First-principles data

B3 MgTe, -1.2% strain applied along the [110] axis | HSE06 | calculated band gap: 3.23 eV; vs measured: unstrained MgTe (F-43m): band gap = 3.5 eV (quoted in the Experimental column of Table 1)